{"formula": "ordered Ti₀.₂₅Hf₀.₂₅Zr₀.₅", "sg": "P4/mmm, tetragonal", "xc": "HISS+SOC", "calculated band gap [eV]": 0.00}
{"formula": "ordered Mg₀.₅Zn₀.₅O", "sg": "P4/mmm, tetragonal", "case": "-1.5% uniaxial strain along [110]", "xc": "optB88-vdW", "volume [Å³/atom]": 9.8}
{"formula": "BaTiF6", "sg": "R-3m", "xc": "r²SCAN", "lowest optical phonon at the zone centre (negative if imaginary) [cm⁻¹]": -38.28, "mean electronic relative permittivity": 2.530, "long-wavelength refractive index (mean over directions)": 1.591, "birefringence (extraordinary less ordinary index)": 0.043}
{"formula": "NaLi2GaI4", "sg": "I4/mmm", "xc": "LDA", "elastic constant C33 [GPa]": 52.84, "elastic constant C44 [GPa]": 8.78, "highest zone-centre vibration of the computed cell [cm⁻¹]": 170.5, "Poisson's ratio (Hill average)": 0.268, "longitudinal speed of sound in a polycrystal [km/s]": 3.015, "transverse speed of sound in a polycrystal [km/s]": 1.697}
{"formula": "AuSiSr", "sg": "P6̄m2, hexagonal", "xc": "optPBE-vdW", "bulk modulus [GPa]": 60}
{"formula": "MoCdInF6", "sg": "P312", "xc": "PET-OMat-S (machine-learned potential)", "elastic constant C44 [GPa]": 10.43, "Poisson's ratio (Hill average)": 0.334, "longitudinal speed of sound in a polycrystal [km/s]": 3.173, "transverse speed of sound in a polycrystal [km/s]": 1.583, "elastic Debye temperature [K]": 197.3}
{"formula": "GaIn₅P₄Sb₂", "sg": "C222, orthorhombic", "case": "+1% uniaxial strain along [010]", "xc": "LDA", "volume [Å³/atom]": 27.0}
{"formula": "CrNi₃S₄", "sg": "P4̄3m, cubic", "xc": "GGA-PBEsol", "lowest optical phonon at the zone centre (negative if imaginary) [cm⁻¹]": 103.4}
{"formula": "KNaAu2S2", "sg": "Amm2", "xc": "HSE", "transverse speed of sound in a polycrystal [km/s]": 0.916, "elastic Debye temperature [K]": 101.9}
{"formula": "ordered Cd₀.₄Hg₀.₄Zn₀.₂S", "sg": "R3m, rhombohedral", "case": "-1.5% biaxial strain in the (0001) plane", "xc": "r²SCAN", "remark": "without LO-TO splitting", "highest zone-center phonon [cm-1]": 330}
{"formula": "IrPdGeSi", "sg": "Pmn21", "xc": "GGA-PBEsol", "remark": "without LO-TO splitting", "highest zone-center phonon [cm-1]": 400}
{"formula": "MgPd2Sn", "sg": "Fm-3m", "xc": "LAK", "calculated band gap [eV]": 0.00}
{"formula": "anti-NiAs-type HMo", "xc": "r2SCAN+SOC", "volume [Å³/atom]": 8.7}
{"formula": "1T-NbTe2", "sg": "P-3m1", "case": "+0.75% uniaxial strain along [11-20]", "xc": "r2SCAN+D3(BJ)", "volume [Å³/atom]": 27.0, "experiment": "unstrained NbTe2 (C2/m): volume = 26.20 Å³/atom (diffraction)"}
{"formula": "AuNi₄Ti", "sg": "F4̄3m, cubic", "xc": "PET-OMat-S (machine-learned potential)", "shear modulus (Hill average) [GPa]": 90.70, "Young's modulus (Hill average) [GPa]": 233.9, "elastic constant C11 [GPa]": 286.6, "elastic constant C12 [GPa]": 134.4, "elastic constant C44 [GPa]": 102.0, "Poisson's ratio (Hill average)": 0.289}
{"formula": "GaAl4PSb4", "sg": "R3m", "case": "+2% biaxial strain in the (0001) plane", "xc": "r²SCAN", "volume [Å³/atom]": 28.3}
{"formula": "B4P3N", "sg": "Imm2", "case": "+1% biaxial strain in the (010) plane", "xc": "LDA", "volume [Å³/atom]": 14.3}
{"formula": "PtS₆Se₂Sn₃", "sg": "P3m1, trigonal", "case": "+1.2% uniaxial strain along [11-20]", "xc": "vdW-DF-cx", "calculated smallest direct gap [eV]": 1.256}
{"formula": "IrSSb", "sg": "Pca2₁, orthorhombic", "xc": "HSE", "calculated band gap [eV]": 1.80}
{"formula": "Ba2MoZnN", "sg": "P4/mmm", "xc": "GGA-PBEsol", "magnetic moment [μB/atom]": 0.29}
{"formula": "CdF₆Si", "sg": "R3̄, rhombohedral", "xc": "r2SCAN+D3(BJ)-ATM", "remark": "doubtful", "hole mass (harmonic mean over directions) [m_e]": 2.582}
{"formula": "KO₂Tl", "sg": "P3̄m1, trigonal", "xc": "MGGAC", "hole mass (harmonic mean over directions) [m_e]": 1.243}
{"formula": "AcLi₂NaP₂", "sg": "P3̄m1, trigonal", "xc": "GGA-PBEsol", "electron effective mass [m_e]": 0.41}
{"formula": "cristobalite-type BAsO4", "sg": "I-4", "case": "+2.4% biaxial strain in the (110) plane", "xc": "evGW0@r2SCAN", "calculated smallest direct gap [eV]": 8.779}